Calculated properties

[DFT-PBEsol] Pd5MnAs (P4/mmm, #123), ε_biax = -3% in the (001) plane (remark: not the ground state): lattice constant a = 3.815 Å, lattice constant c = 7.119 Å, density = 10.61 g/cm³, mean distance to the nearest neighbour = 2.535 Å, shortest distance from Pd to its first shell of neighbours = 2.471 Å, longest distance from Pd to its first shell of neighbours = 3.140 Å
[DFT-PBEsol] FeCu3S4 (I-42m, #121): lattice constant a = 5.139 Å, lattice constant c = 10.15 Å, density = 4.643 g/cm³, mean distance to the nearest neighbour = 2.185 Å; vs expt.: a = 5.26, c = 10.46 Å (powder X-ray diffraction); FeCu3S4 (idaite): density = 4.2 g/cm³ (specific gravity)